Simulation summary

- delafossite CuRhO₂(101̄0), 5.4 Å film: PBEsol vacuum work function 5.06 eV
- ordered YScAl₀.₅In₀.₅N₃ in C2: PBE cell volume per atom 12.5 Å^3/atom
- Ag₂CuIn(100) in I4̄m2, 6.1 Å film: PBE+D3(BJ) vacuum work function 4.15 eV
- FeAl₂F₉ in P3̄m1: PBE+U max. atomic spin moment m_s 4.377 μB
- MnFeCl₄ in C2/m, 2D sheet, 2 layers: rev-vdW-DF2+U net spin moment 1.50 Bohr magnetons per atom
- NaCuSe(100) in P4/nmm, 4.0 Å film: revPBE (remark: doubtful: it includes the strain energy of another functional's geometry) surface energy per unit area 0.27 J/m²
- CoNiPtSi6 in Imm2: PBE density of electronic states g(E) within roughly 0.4 eV on either side of the Fermi level 0.190 states/eV per atom, ΔH_mix relative to CoNi₂Si₆ (Immm) and CoPt₂Si₆ (Immm) 12.29 meV atom⁻¹
- HfNbN2 in P-3m1, (11-20) surface, 6.0 Å film: r²SCAN density of electronic states g(E) within roughly 0.2 eV on either side of the Fermi level 0.565 states/eV per atom
- BaScAlB₂O₇ in R3: PBE (remark: doubtful) hole effective mass (harmonic mean over directions) 8.062 mₑ
- ordered Hg₀.₇₅Zn₀.₂₅S₀.₅Te₀.₅ in Cm: PET-OMAD-S (machine-learned potential) E_form -0.23 eV atom⁻¹
- TiWRh2 in P4/mmm: PBE density of electronic states g(E) within roughly 0.4 eV on either side of the Fermi level 0.871 states/eV per atom
- sodium tetrachlorobismuthate (NaBiCl₄), 2D sheet: PBEsol a 4.055 angstrom, mean nearest-neighbour distance 2.714 angstrom, thickness d from the bottommost to the topmost atom 3.079 angstrom, mean Na–neighbor distance (6 nearest neighbors) 2.834 angstrom
- GeSiCSn in P3m1, N_C defect, 11.1% N: PBE density of electronic states g(E) within roughly 0.4 eV on either side of the Fermi level 0.130 states/eV per atom
- Ti₃NbN₄(110) in P4/mmm, 10.8 Å film: MACE-MPA-0 (machine-learned potential) surface energy per unit area 1.13 J/m²
- Sn₂PtS₄Se₂ in P3m1, As_Se defect (next to 3 Pt), 1 in 8: PBE+D3(BJ) (remark: doubtful) ΔE_sub 0.68 eV
- FeNi2 in P2/m, (001) surface, 18.1 Å film: r²SCAN vacuum work function 5.01 eV
- ordered In₀.₅Ga₀.₅Se₀.₇₅Te₀.₂₅ in P3m1: LDA theoretical ε(lowest unoccupied) − ε(highest occupied) 0.023 eV
- Cd₃Se₂Te in P6₃mc: HSE06@PBE theoretical lowest direct bandgap 0.823 eV
- indium arsenide (InAs) in P3m1, neutral V_In defect, under +2% of biaxial strain in the (0001) plane, 36-atom cell, In-rich: rVV10 (remark: doubtful: it includes the strain energy of another functional's geometry) formation energy E_f 2.64 eV
- BaSi2 in P6/mmm: PBEsol cell volume per atom 24.3 Å^3/atom [measured: volume 26.87 Å³/atom (diffraction)]
- ordered Cd₀.₄Zn₀.₆S₀.₆Te₀.₄ in R3m: Stillinger-Weber (force field) compression modulus 80 GPa
- PtSTe(112̄0) in P3m1, 7.7 Å film: PBE+rVV10L vacuum work function 5.09 eV
- CdMnTe₂(100) in Pmn2₁, 4.6 Å film: PBE (remark: not the ground state) surface energy per unit area 0.22 J/m²
- MgZnO2 in Pmn21, (100) surface, 5.0 Å film: PET-OMAD-S (machine-learned potential) surface energy per unit area 1.28 J/m²
- SeS2 in C2: r²SCAN+D3(BJ) (remark: doubtful: it relaxed to a cell whose proportions differ from the given one's by over 8%) cell volume per atom 25.6 Å^3/atom
- MnP-type nickel monosilicide(100), 7.6 Å film: r²SCAN (remark: doubtful: it includes the strain energy of another functional's geometry) surface energy per unit area 2.32 J/m²
- Si₂CO₆ in C222: PBEsol cell volume per atom 11.6 Å^3/atom
- Cd2SSe in R3m, (11-20) surface, 6.3 Å film: AM05 CBM depth below vacuum 3.93 eV
- ordered Mg₀.₅Zn₀.₅Se(112̄0) in R3m, 6.1 Å film: PBEsol theoretical lowest direct bandgap 2.265 eV
- IrCo₂Ni in P3m1, Fe_Ni defect (next to 6 Co and 6 Ni), 25% Fe: PBEsol (remark: doubtful) density of electronic states g(E) within roughly 0.4 eV on either side of the Fermi level 1.297 states/eV per atom, spin polarization near the Fermi level -22.14 %, net magnetic moment of the simulation cell (spin only) 18.04 μB
- alpha-quartz SiO2 in P3221, (0001) surface, 9.1 Å film: PBE+D3(BJ) ionization energy 8.12 eV [measured: SiO2 (amorphous): ionisation energy 9.4 eV]
- Hf3Se5S in P31m: PBE0@PBE theoretical bandgap energy 2.04 eV